crystal	space group	case	method	remark	result	measured
β-alumina (NaAl$_{11}$O$_{17}$)	-	-	r2SCAN+D4	-	calculated E$_{g}$^dir 5.48 eV	band gap 6.0 eV (β-alumina)
L12 Fe$_{3}$Pt	-	-	r2SCAN0	-	spin moment per Fe atom 3.41 μB; spin moment per Pt atom 0.24 μB	ordered moment 2.7 μB (ordered fcc, for Fe), ordered moment 0.5 μB (Cu3Au type, for Pt, 4.2 K, atomically ordered)
Ba$_{2}$YInSe$_{5}$	Cmc2$_{1}$	-	HSEsol	-	calculated E$_{g}$ 2.02 eV	band gap 2.31 eV (powder, diffuse reflectance)
θ-Fe4Al13	C2/m	-	BLYP	-	longitudinal sound velocity 7.13 km s⁻¹; shear-wave speed 4.14 km s⁻¹; Debye temperature 556 K	-
antifluorite Li$_{2}$Se	Fm-3m	-	r2SCAN+D4	-	E$_{form}$ -1.43 eV/atom	formation enthalpy -419.2 kJ/mol (298.15 K)
L12 Mn$_{3}$Ir	-	-	vdW-DF-cx	-	volume 12.0 A^3/atom	-
α-LiZnPO$_{4}$	-	structure relaxed with r2SCAN+rVV10	r²SCAN	of the electrons alone, at long wavelengths	refraction index 1.61; Δn 0.0116	-
ZnWO$_{4}$	P2/c	-	r2SCAN+D4	without LO-TO splitting	top zone-centre optical mode 906 cm⁻¹	highest zone-centre phonon 906.9 cm⁻¹ (wolframite, 298 K, highest Raman-active mode, Ag; infrared modes not listed, Raman spectroscopy)
LiZnN	F-43m	-	B3LYP	-	unit-cell edge length a 4.918 Å	a = 4.877 Å (C1_b, ordered)
CaTiSiO5	C2/c	-	BLYP, Reuss's bound, as under hydrostatic pressure	-	bulk modulus K 111 GPa	bulk modulus 131.4 GPa (titanite structure, A2/a, isothermal, high-pressure phase, fit to data above 3.6 GPa, K' fixed at 4, high-pressure X-ray diffraction)
tetragonal CsPb$_{2}$Br$_{5}$	-	-	GGA-PBEsol	-	bulk modulus K 16 GPa	bulk modulus 11.5 GPa (tetragonal layered, high-pressure diffraction)
zincblende CdS	F-43m	-	HSEsol	-	calculated E$_{g}$ 2.03 eV	band gap 2.5 eV (cubic, 298 K)
Na$_{3}$Sn$_{2}$ClF$_{6}$	R-3c	based on the r2SCAN crystal structure	CAM-B3LYP	-	calculated E$_{g}$ 7.14 eV	optical gap 3.88 eV (UV-vis-NIR diffuse reflectance edge)
β-BeI$_{2}$	-	-	r2SCAN+D3	-	volume 33.3 A^3/atom	volume 33.01 Å³/atom (diffraction)
L21 Ru$_{2}$VGe	-	-	HSEsol	-	E$_{form}$ -0.69 eV/atom	-
pyrite-type MnTe2	Pa-3	-	HSE	-	E$_{form}$ -0.51 eV/atom	formation enthalpy -30 kcal/mol, or -0.434 eV/atom (298 K)